{"compound": "Li2CdGeS4", "space_group": "Pmn21", "method": "DFT-r2SCAN", "E_f [eV/atom]": -1.00}
{"compound": "Nb5Si3", "space_group": "I4/mcm, #140", "method": "vdW-DF3-opt2", "E_f [eV/atom]": -0.67, "measured": "formation enthalpy = -516.8 kJ/mol (powder, 298 K, direct synthesis calorimetry)"}
{"compound": "ScCl3", "space_group": "R-3", "method": "PBE+D3", "E_f [eV/atom]": -2.27, "measured": "formation enthalpy = -944.8 kJ/mol (298.15 K)"}
{"compound": "RbTbSe2", "space_group": "R-3m, #166", "method": "revPBE+D3", "E_f [eV/atom]": -1.77}
{"compound": "α-Cd3P2", "space_group": "P42/nmc", "method": "RPBE", "E_f [eV/atom]": -0.10, "measured": "formation enthalpy = -100.9 kJ/mol (298 K)"}
{"compound": "pyrite-type OsS2", "space_group": "Pa-3", "method": "DFT-HSE06", "E_f [eV/atom]": -0.54, "measured": "formation enthalpy = -35 kcal/mol (298 K)"}
{"compound": "post-perovskite CaIrO3", "method": "optB88-vdW", "E_f [eV/atom]": -1.98}
{"compound": "tetragonal TlSe", "method": "B3LYP", "E_f [eV/atom]": -0.35, "measured": "formation enthalpy = -14.57 kcal/mol (298 K)"}